First-principles data

compound; space group; method; remark; ΔH_f [eV per atom]; experimental value
SnSe; I4/mmm; PBEsol; -; -0.4; SnSe (Pnma): formation enthalpy = -83.27 kJ/mol (298 K, Knudsen effusion mass spectrometry)
In5Ga3TeSe7; Pm, no. 6; r2SCAN+D3(BJ); -; -0.6; -
LiCr2IO6; R3, no. 146; HSE06; doubtful: it includes the strain energy of another functional's geometry; -1.5; -
calcium tantalum nitride (CaTaN2); R-3m, no. 166; r2SCAN+SOC; -; -1.4; formation enthalpy = -643.7 kJ/mol (powder, high-temperature oxide melt drop solution calorimetry)